DFT results

compound & space group & system & theory & result & experimental value \\
\hline
C$_{6}$TiW$_{5}$ & No. 166 & - & r2SCAN meta-GGA & net magnetization 0.00 μ_B/atom & - \\
CrRh3 & P63/mmc & - & r2SCAN meta-GGA & bulk modulus B$_{0}$ 234 GPa & - \\
MoVW$_{2}$ & No. 225 & - & r2SCAN meta-GGA & shear modulus 120.5 GPa; modulus of elasticity in tension 316 GPa & - \\
YCoGa5 & P4/mmm & compare: unasked & DFT (PBEsol) & V$_{0}$ (PBEsol) 16.64 Å³ per atom; E$_{f}$ (PBEsol) -0.513 eV/atom & - \\
Cs4CrSiP4 & I222 & - & r2SCAN+rVV10 & theoretical E$_{gap}$ 0.00 eV & - \\
durangite (AlAsFNaO$_{4}$) & - & - & r2SCAN meta-GGA & theoretical density 3.91 g/cm^3; signed distance to the hull of all other phases (positive above) -43 meV/atom; E$_{coh}$ per atom 4.92 eV/atom & density 3.9 g/cm³ (durangite, single crystal, approximate, from specific gravity) \\
Lu$_{3}$O$_{6}$Y & No. 146 & - & HSE06 hybrid DFT & V/N 13.9 Å³ per atom & - \\
CrNa$_{2}$O$_{3}$ & No. 36 & - & HSE06 hybrid DFT & theoretical E$_{gap}$ 3.11 eV & - \\
S$_{2}$ScTeTm & No. 59 & - & r2SCAN meta-GGA & theoretical density 4.99 g/cm^3 & - \\
Cu$_{3}$F$_{6}$Fe & No. 148 & - & r2SCAN+U & net magnetization 0.00 μ_B/atom & - \\
Au$_{3}$Sc$_{2}$Zn & No. 12 & spin polarization neglected & r2SCAN meta-GGA & formation enthalpy -0.73 eV/atom & - \\
Be$_{2}$Cs$_{3}$F$_{8}$Na & No. 164 & - & GW (G0W0 from r2SCAN) & theoretical E$_{gap}$ 11.49 eV & - \\
Cu$_{3}$S$_{2}$Tl & No. 111 & - & HSE06 hybrid DFT & net magnetization 0.00 μ_B/atom & - \\
LaB2O4Cl & C2 & gap: HSE06, wavelength: 589, thickness: 500 & an independent-particle absorption spectrum (r2SCAN, shifted to HSE06's gap) & V$_{d}$ 58.3 & - \\
chalcopyrite AGSe & No. 122 & - & DFT (PBE) & theoretical density 5.41 g/cm^3; signed distance to the hull of all other phases (positive above) -43 meV/atom; E$_{coh}$ per atom 3.05 eV/atom & density 5.84 g/cm³ (chalcopyrite, X-ray), cohesive energy 3.651 eV per atom (mass spectrometry) \\
Zr$_{2}$Si (dizirconium silicide) & No. 139 & - & r2SCAN meta-GGA & net magnetization 0.00 μ_B/atom & - \\
Gd3ZnGa2Al3 & P-62m & - & r2SCAN meta-GGA & maximum local magnetic moment 7.23 μ_B; net magnetization 0.00 T; spin polarization ratio at the Fermi energy (absolute value) 0.0 %; energetic preference for ferromagnetism over the lowest-lying alternative ordering -9.7 meV per magnetic atom & - \\
AgAl$_{2}$RbSe$_{4}$ & No. 3 & - & r2SCAN+rVV10 & formation enthalpy -0.97 eV/atom & - \\
AgF$_{7}$V & No. 12 & - & r2SCAN+U & formation enthalpy -2.29 eV/atom & - \\
B$_{13}$Mn$_{2}$W$_{5}$ & No. 187 & - & r2SCAN meta-GGA & formation enthalpy -0.27 eV/atom & - \\
CK$_{4}$O$_{3}$Te$_{2}$ & No. 164 & - & r2SCAN meta-GGA & clamped-ion permittivity ε$_{∞}$ computed with the r2SCAN functional 3.11 & - \\
K2PtCl6-type rubidium hexachloroplumbate & - & - & DFT (PBE) & V/N 32.8 Å³ per atom & volume 29.43 Å³/atom (diffraction) \\
KF (potassium fluoride) & No. 65 & spin polarization neglected & r2SCAN+rVV10 & shear modulus 10.2 GPa; modulus of elasticity in tension 26.4 GPa & KF (Fm-3m): Young's modulus 41 GPa; KF (NaCl structure, Fm-3m): shear modulus 16.7 GPa (polycrystal, 298 K, Voigt-Reuss-Hill average of single-crystal constants, from single-crystal elastic constants) \\
CsIr$_{2}$O$_{6}$ & No. 227 & - & DFT (PBE) & V/N 14.8 Å³ per atom & - \\
CsLu$_{2}$O$_{4}$Rb & No. 13 & - & HSE06 hybrid DFT & theoretical E$_{gap}$ 4.38 eV & - \\
CrKSe$_{2}$ & No. 166 & start: HSE06 & G0W0 from HSE06 & G₀W₀(HSE06) fundamental gap 2.34 eV; smallest direct QP gap between same-spin bands from one-shot GW on HSE06 2.78 eV; spin splitting of the conduction band edge (HSE06+G0W0) 0.77 eV; valence band edge spin splitting (HSE06+G0W0) 0.20 eV & - \\
AsClTe & No. 186 & - & r2SCAN+D4 & formation enthalpy -0.39 eV/atom & - \\
quadruple perovskite Cu$_{3}$NaO$_{12}$V$_{4}$ & - & - & r2SCAN meta-GGA & theoretical density 5.37 g/cm^3; E$_{coh}$ per atom 5.31 eV/atom; density of states at the Fermi level 0.24 per eV per atom & - \\
LiZnGe & P-6m2 & - & r2SCAN meta-GGA & V/N 16.1 Å³ per atom & volume 16.49 Å³/atom (diffraction) \\
Fe3Co3Ge2 & Pn-3m & - & r2SCAN meta-GGA & formation enthalpy -0.16 eV/atom & - \\
NaLi4NBr2 & R-3m & - & r2SCAN meta-GGA & theoretical density 2.82 g/cm^3; signed distance to the hull of all other phases (positive above) 29 meV/atom; E$_{coh}$ per atom 2.95 eV/atom & - \\
MnO$_{4}$Ti$_{2}$ & No. 88 & - & r2SCAN+U & energetic preference for ferromagnetism over the lowest-lying alternative ordering -20 meV per magnetic atom & - \\